At the rev-vdW-DF2 level, Mo<sub>3</sub>TiSe<sub>4</sub>Te<sub>4</sub> [Pm] shows a density of states within about 0.4 eV of the Fermi energy of 0.423 states/eV per atom.
At the DFT-PBEsol level, Mg<sub>4</sub>HgS<sub>4</sub>Te [Cm] shows an atomic volume of 24.7 Å³ per atom.
At the DFT-PBEsol level, CrPt<sub>4</sub> [P-1] ((100) biaxial strain, ε<sub>∥</sub> = -3.6%, ε<sub>⊥</sub> = 0) shows an average nearest-neighbor distance of 2.616 Å, a min. Pt–1NN distance of 2.612 Å and a distance from Pt to its farthest first-shell neighbor of 2.783 Å.
According to HSE06+D3, ZrAs<sub>2</sub>O<sub>6</sub>F<sub>2</sub> [P-3m1] (remark: doubtful: it relaxed to a cell whose proportions differ from the given one's by over 8%) has a calculated lowest direct bandgap of 5.875 eV.
According to DFT-PBEsol, Cd<sub>2</sub>HgZnTe<sub>4</sub> [Pm] has an atomic volume of 32.7 Å³ per atom.
According to DFT-r2SCAN, Sc<sub>2</sub>Sn<sub>3</sub>N<sub>4</sub> [P-3m1] has a formation energy of -0.68 eV atom⁻¹.
At the DFT-r2SCAN level, cesium dibromoiodide (CsIBr<sub>2</sub>) [P6<sub>3</sub>/mmc] (remark: without LO-TO splitting) shows a highest optical phonon frequency at Γ of 203 cm-1.
According to DFT-PBEsol, Sc<sub>2</sub>FeGa<sub>4</sub>Ge<sub>2</sub> [I4/mmm] has an atomic volume of 16.7 Å³ per atom.
At the SOGGA level, gallium tantalate (GaTaO<sub>4</sub>) [P1] shows an average electron effective mass of 2.69 m0.
According to HSE03, pyrite-type platinum diphosphide has a calculated lowest direct bandgap of 1.943 eV.
According to DFT-PBEsol, Zr<sub>2</sub>ZnAl [Pmmm] has a formation energy of -0.37 eV atom⁻¹.
According to DFT-HSE06, SrYMg<sub>4</sub>Pt<sub>2</sub> [Amm2] (+2% [100] uniaxial strain) has an atomic volume of 23.3 Å³ per atom.
According to DFT-HSE06, Ag<sub>2</sub>Li<sub>2</sub>TiS<sub>4</sub> [I-42m] (-2% [001] uniaxial strain) has a strong-absorption onset (α = 10 μm⁻¹) of 3.340 eV, a reflectance (589 nm) of 17.36 %, a n(589 nm) of 2.429, an imaginary part of the refractive index at 589 nm of 0.000, a n(193 nm) of 1.525 and an imaginary part of the refractive index at 193 nm of 0.985.
According to MS-PBEl, ordered Nb<sub>0.75</sub>Ta<sub>0.25</sub>Co [P4/mmm] has a calculated VBM–CBM gap of 0.00 eV.
According to TM, L21 NbCo<sub>2</sub>Al has a density of states within about 0.2 eV of the Fermi energy of 0.243 states/eV per atom, a mean Fermi velocity ⟨v<sub>F</sub>⟩ of 3.945 10⁵ m/s, a spin polarisation near the Fermi level of 99.57 % and a largest atomic spin magnetic moment of 1.062 μ_B. In experiments on it, the ordered moment is 0.67 μB (for Co).
At the DFT-HSE06 level, NaGeBiTe<sub>3</sub> [P3m1] shows a calculated lowest direct bandgap of 1.547 eV and a hole effective mass (harmonic mean over directions) of 0.440 m0.